Computed values

When NbO (Pm-3m) is measured, the volume is 12.44 Å³/atom (diffraction). According to PBEsol, NbO [P4/nmm] has a volume per atom of 11.4 Å³ per atom.
At the HSE06 level, monoclinic Sr2Pb3O8 [C2/m] shows a volume per atom of 16.3 Å³ per atom.